Calculated properties

| formula | space group | theory | result | experiment |
|---|---|---|---|---|
| SnGeMoO6 | P4_2nm | r2SCAN | hole mass (in the ab plane) 5.6 m_e; hole mass (along c) 21 m_e | - |
| MgV2(PO4)2(OH)2 | P-1 | r2SCAN+U | mean electron effective mass 37.00 electron masses | - |
| CsRu(SO4)2 | R-3 | r2SCAN | largest spin moment within a sphere 0.64 μB | - |
| Ba3NiRu2O9 | P63/mmc | r2SCAN+U | largest spin moment within a sphere 1.72 μB; best other order less best altermagnet -3.3 meV per magnetic atom | - |
| C5H5BrN2 | P2_1/c | r2SCAN+rVV10 | mean Bader charge (C) 0.31 e; mean Bader charge (H) 0.23 e; mean Bader charge (N) -1.31 e; mean Bader charge (Br) -0.10 e | - |
| CrTa4S8 | P6_3/mmc | r2SCAN | net magnetic moment 0.00 μB per atom | - |
| BiSc3N2 | P6_3/mmc | r2SCAN | states at the Fermi level per eV per atom of its element (Bi 6s) 0.021; states at the Fermi level per eV per atom of its element (Bi 6p) 0.37; states at the Fermi level per eV per atom of its element (Sc 3d) 0.60; states at the Fermi level per eV per atom of its element (N 2p) 0.039 | - |
| Fr2NbNiS4 | Fddd | r2SCAN+rVV10 | quadrupole coupling size (S) 7.03 MHz; highest NQR line (S) 3.52 MHz | - |
| Cr2Ni3B6 | Amm2 | r2SCAN | formation energy -0.28 eV per atom | - |
| LaMnZn11 | C2/m | r2SCAN | elastic constant (C44) 81.3 GPa; elastic constant (C55) 53.8 GPa; elastic constant (C66) 48.1 GPa; elastic constant (C15) 0.3 GPa; elastic constant (C25) 2.5 GPa; elastic constant (C35) -5.3 GPa | - |
| Rb3Ag2CeBr9 | C2/m | r2SCAN+rVV10 | volume 33.8 Å³ per atom | - |
| sodium chromate | Cmcm | r2SCAN shifted to the HSE06 gap | refractive index at long wavelengths 1.88; electronic permittivity 3.55; refractive index at 589 nm 1.95; birefringence at long wavelengths 0.017; birefringence at 589 nm 0.020; Abbe number 18 | refractive index 1.788 (powder, at 589 nm, greatest principal value, grain immersion in white light) |